Calculated properties

| Compound | Symmetry | Theory | Remark | Volume [Å³/atom] | measured |
|---|---|---|---|---|---|
| BaCaZn$_2$Sn$_2$ | Imm2, orthorhombic | PBEsol | - | 28 | - |
| rutile iridium dioxide | - | MACE-MPA-0 (machine-learned potential) | - | 11 | volume = 10.68 Å³/atom (diffraction) |
| TiWNi$_2$Si$_2$ | P2$_1$/m, monoclinic | r²SCAN | - | 13 | - |
| Ru$_2$CuAl | P4/mmm, tetragonal | r²SCAN | - | 13 | - |
| BaLa$_2$Co | P-3m1, trigonal | r²SCAN | - | 37 | - |
| Ni6AgCu | P-1 | SevenNet-l3i5 (machine-learned potential) | - | 12 | - |
| V$_5$Mn$_6$Ge | Cmmm, orthorhombic | r²SCAN | doubtful | 13 | - |
| Sn$_2$GeSi$_2$C | Cm, monoclinic | r²SCAN | - | 21 | - |
| Nb4MnRuIr6 | C2/m | r²SCAN | - | 15 | - |
| Sr$_4$Al$_3$In | Pm, monoclinic | PET-OMat-S (machine-learned potential) | - | 38 | - |
| Ga$_4$BP$_4$Sb | R3m, rhombohedral | MACE-MPA-0 (machine-learned potential) | - | 20 | - |
| AgCuIn2Te4 | I-42m | PBEsol | - | 31 | - |